Calculated properties

crystal & symmetry & system & theory & remark & largest spin moment on one atom [μB] & experimental value \\
\hline
rhombohedral AgCrS$_{2}$ & R3m & FM & LDA+SOC & - & 2.644 & AgCrS2 (R3m): ordered moment 2.66 μB (for Cr, at 1.5 K, by neutron diffraction, on a powder) \\
orthorhombic CaEuHg & Pnma & - & PBE+U & - & 6.800 & - \\
cubic TmMg & Pm-3m & - & PBE & - & 1.288 & - \\
Cd2MnSeTe2 & Imm2 & -3% biaxial strain in the (001) plane & LDA & - & 4.666 & - \\
hexagonal Mo$_{3}$VTe$_{8}$ & P-6m2 & ε$_{biax}$ = +3% in the (0001) plane & r²SCAN & - & 1.377 & - \\
barium monoferrite (BaFe$_{2}$S$_{4}$) & - & - & PBE+U & - & 3.669 & - \\
rhombohedral MnSnO$_{3}$ & R-3 & cell parameters taken from MnGeO$_{3}$ & PBE & - & 4.688 & - \\
tetragonal Ti$_{2}$Rh$_{5}$Cu$_{2}$Al$_{5}$ & P4mm & - & PBE & doubtful & 0.238 & - \\